First-principles data

Calculations on orthorhombic Sm3GaO6 (#36) with r2SCAN yield a shear elastic modulus of 61 GPa and a Young modulus of 161 GPa.
Calculations on monoclinic Li2NiMnTi2O8 (#12) with r²SCAN+U yield a shear elastic modulus of 71 GPa and a Young modulus of 181 GPa.
Calculations on trigonal Rb3V5O14 (#157) with r²SCAN+rVV10 yield a shear elastic modulus of 25 GPa and a Young modulus of 63 GPa.
With r²SCAN+rVV10, we obtain for monoclinic Be2Sn2As3P (#5) a shear elastic modulus of 49 GPa and a Young modulus of 120 GPa.
Calculations on orthorhombic SrY2S4 (#62) with r2SCAN yield a shear elastic modulus of 34 GPa and a Young modulus of 87 GPa.
Calculations on Zn3MnS4 (I-42m) with r²SCAN+U yield a shear elastic modulus of 30 GPa and a Young modulus of 78 GPa.
Calculations on trigonal Au2ZnAl2 (#164) with r2SCAN yield a shear elastic modulus of 31 GPa and a Young modulus of 85 GPa.
With r2SCAN, we obtain for tetragonal AgAlGeSe4 (#82) a shear elastic modulus of 19 GPa and a Young modulus of 47 GPa.
Calculations on Sb2TeCl (R-3m) with r²SCAN+rVV10 yield a shear elastic modulus of 13 GPa and a Young modulus of 33 GPa.
Calculations on NiPdSi2 (P21/m) with r2SCAN yield a shear elastic modulus of 73 GPa and a Young modulus of 191 GPa.
With r²SCAN+rVV10, we obtain for triclinic Re2SeS3 (#2) a shear elastic modulus of 37 GPa and a Young modulus of 91 GPa.
With r2SCAN, we obtain for Heusler Co2MnSb (Fm-3m) a shear elastic modulus of 89 GPa and a Young modulus of 231 GPa.
Calculations on orthorhombic CdZn4Se4S (#44) with r²SCAN+rVV10 yield a shear elastic modulus of 27 GPa and a Young modulus of 70 GPa.
Calculations on triclinic Ca2Co(SO3)3 (#2) with r²SCAN+U yield a shear elastic modulus of 25 GPa and a Young modulus of 65 GPa.
With r2SCAN, we obtain for monoclinic NaCr2Te4 (#10) a shear elastic modulus of 14 GPa and a Young modulus of 37 GPa.
Calculations on cubic Cs2LiIr(CN)6 (#225) with r2SCAN yield a shear elastic modulus of 5 GPa and a Young modulus of 15 GPa.
Calculations on tetragonal ZnInGaSe4 (#82) with r²SCAN+rVV10 yield a shear elastic modulus of 24 GPa and a Young modulus of 60 GPa.
Calculations on wurtzite CoO (#186) with r²SCAN+U yield a shear elastic modulus of 35 GPa and a Young modulus of 97 GPa. As measured, CoO (Fm-3m) has a shear modulus of 71.3 GPa (298 K). As measured, CoO (cubic, Fm-3m) has a Young's modulus of 186 GPa (293 K, polycrystal average from single-crystal data).
Calculations on monoclinic AlCl3 (#12) with r²SCAN+rVV10 yield a shear elastic modulus of 5 GPa and a Young modulus of 13 GPa.
Calculations on C15 NpIr2 with r2SCAN yield a shear elastic modulus of 91 GPa and a Young modulus of 239 GPa.
Calculations on Hf6O (R-3) with r2SCAN yield a shear elastic modulus of 78 GPa and a Young modulus of 197 GPa.
Calculations on YTiB4 (Cmmm) with r2SCAN yield a shear elastic modulus of 175 GPa and a Young modulus of 403 GPa.
Calculations on tetragonal Fe4CoSiB2 (#140) with r2SCAN yield a shear elastic modulus of 110 GPa and a Young modulus of 281 GPa.
Calculations on cubic Laves phase MgZn2 with r2SCAN yield a shear elastic modulus of 47 GPa and a Young modulus of 117 GPa. In experiments on MgZn2 (P63/mmc), the shear modulus is 32.6 GPa (single crystal, Hill average of measured single-crystal elastic constants). In experiments on MgZn2 (hexagonal Laves, P63/mmc), the Young's modulus is 68.65 GPa (polycrystal).
With r2SCAN, we obtain for hexagonal ScPtSn (#190) a shear elastic modulus of 61 GPa and a Young modulus of 158 GPa.
Calculations on WC-type HfS (#187) with r2SCAN yield a shear elastic modulus of 101 GPa and a Young modulus of 251 GPa.
With r2SCAN, we obtain for La2Ni5Cu12 (R-3m) a shear elastic modulus of 57 GPa and a Young modulus of 149 GPa.
With r2SCAN, we obtain for orthorhombic Ca3AuGe3 (#59) a shear elastic modulus of 29 GPa and a Young modulus of 74 GPa.
Calculations on orthorhombic CuPtO2 (#53) with r2SCAN yield a shear elastic modulus of 49 GPa and a Young modulus of 134 GPa.
With r2SCAN, we obtain for rhombohedral GaF3 a shear elastic modulus of 51 GPa and a Young modulus of 110 GPa.
Calculations on cubic CoSb3 (#204) with r²SCAN+rVV10 yield a shear elastic modulus of 67 GPa and a Young modulus of 164 GPa. Experiment gives it a shear modulus of 61 GPa (skutterudite, 298 K, 99% dense) and a Young's modulus of 148 GPa (skutterudite, 298 K, 99% dense).
Calculations on triclinic V4O5F7 (#1) with r²SCAN+U yield a shear elastic modulus of 49 GPa and a Young modulus of 100 GPa.